[r²SCAN] GaIn2Mg4 in Cmcm: volume = 22.5 A^3/atom
[r2SCAN+rVV10] LaAsSe in I4/mmm: volume = 25.1 A^3/atom
[r²SCAN] PdNi4N in C2/c: volume = 10.7 A^3/atom
[r²SCAN] CoFe7 in P2/m: volume = 11.6 A^3/atom
[r²SCAN] K3LuSb2O6 in P-3m1: volume = 18.3 A^3/atom
[r²SCAN] BaZn2Ga3 in P6/mmm: volume = 20.6 A^3/atom
[r2SCAN+rVV10] C10H7Cl2NO in P-1: volume = 10.7 A^3/atom; vs lab value: volume = 11.49 Å³/atom (290 K, diffraction)
[r²SCAN] PtIn4 in I4/mmm: volume = 24.6 A^3/atom
[r2SCAN+rVV10] C16H12CuN4O4 in C2/c: volume = 9.8 A^3/atom
[r²SCAN] Cr2CoAg2S6 in C2/m: volume = 19.4 A^3/atom
[r²SCAN] PuNpSc2O8 in Cmmm: volume = 13.3 A^3/atom
[r²SCAN] GaRuTa6 in Pm-3: volume = 17.0 A^3/atom
[r²SCAN] MnCoRh2 in P4/mmm: volume = 13.6 A^3/atom
[r2SCAN+rVV10] ZnCdAsCl in R3m: volume = 25.5 A^3/atom
[r²SCAN] TiCo2Ni6 in C2/m: volume = 11.1 A^3/atom
[r2SCAN+rVV10] Zn3MnCr8Te16 in R3m: volume = 26.3 A^3/atom
[r²SCAN] NbC in P6_3/mmc: volume = 11.2 A^3/atom; vs lab value: NbC (Fm-3m): volume = 11.16 Å³/atom (diffraction)
[r2SCAN+U] UHg2NaCl6 in Fm-3m: volume = 31.6 A^3/atom
[r2SCAN+rVV10] PdCeKSe3 in P2_1/m: volume = 27.9 A^3/atom
[r²SCAN] AlGaPdNi in F-43m: volume = 13.2 A^3/atom
[r²SCAN] CoNb2B2 in Cmmm: volume = 11.4 A^3/atom
[r²SCAN] AlCr in P4/nmm: volume = 13.6 A^3/atom
[r²SCAN] AgSiF5 in C2/c: volume = 12.9 A^3/atom
[r²SCAN] Zn2Rh3Si in Cmmm: volume = 13.0 A^3/atom
[r2SCAN+rVV10] C7H14BrNO in P-1: volume = 9.0 A^3/atom; vs lab value: volume = 9.83 Å³/atom (293 K, diffraction)
[r2SCAN+U] Pu2CsO6 in P-1: volume = 19.4 A^3/atom
[r²SCAN] Ga3PtSc3Ge2 in P-62m: volume = 17.4 A^3/atom
[r²SCAN] TiPd3Au in P-1: volume = 15.4 A^3/atom
[r²SCAN] AuMo2V3 in P4/mmm: volume = 14.9 A^3/atom
[r2SCAN+rVV10] Li2PbSnCl8 in P-1: volume = 25.2 A^3/atom
[r²SCAN] In5ScY4 in P4/mmm: volume = 25.6 A^3/atom
[r2SCAN+U] TiNpTlCl6 in P-31c: volume = 32.1 A^3/atom